* CrCl2 [Pnnm]: PBE atomic volume 25.6 Å³ per atom [expt.: volume = 23.00 Å³/atom (diffraction)]